HSE06@PBE run on In6TeSe3S2, P substituting for S in a sheet, 1 in 6 (remark: doubtful) finished: ionization potential = 6.17 eV
PBE+D3(BJ) run on magnesium metasilicate (MgSiO3) (space group #12), (100)-oriented surface, thickness t = 12.6 Å finished: ionization potential = 7.70 eV
PBE0@PBE run on GeSi3(001) (space group #10), H-capped slab of thickness 13.4 Å finished: ionization potential = 5.10 eV
rVV10 run on Ge2SSe (space group #11), two-dimensional crystal, 1L finished: ionization potential = 4.85 eV; vs measured: Ge2SSe (alloy, Pnma): ionisation energy = 5.6 eV (XPS)
r2SCAN run on ilmenite CdTiO3 (space group R-3), (10-11) surface, 8.7 Å film finished: ionization potential = 6.38 eV
LDA run on MoS2, Fe substituting for Mo in a sheet, 25% Fe finished: ionization potential = 5.21 eV
PBE0@PBE run on zirconia (ZrO2) (space group #29), (100)-oriented surface, thickness t = 5.3 Å finished: ionization potential = 8.94 eV
PBEsol run on AsIn2P(11-20) (space group #160), thickness t = 4.2 Å finished: ionization potential = 5.25 eV
PBE+D3(BJ) run on Al2H2O3S, neutral Al-site vacancy (V_Al) (4-fold site) in a sheet, calculated in a cell of 32 atoms finished: ionization potential = 5.73 eV
r2SCAN run on Al2AsGaSb2(100) (space group #44), thickness t = 6.4 Å finished: ionization potential = 5.23 eV
HSE06@PBE run on Pb2SnSe2Te (space group Imm2), (010) surface, 12.4 Å film finished: ionization potential = 4.37 eV
LDA run on hafnium oxide (HfO2) (space group #29), (010)-oriented surface, thickness t = 10.1 Å finished: ionization potential = 7.48 eV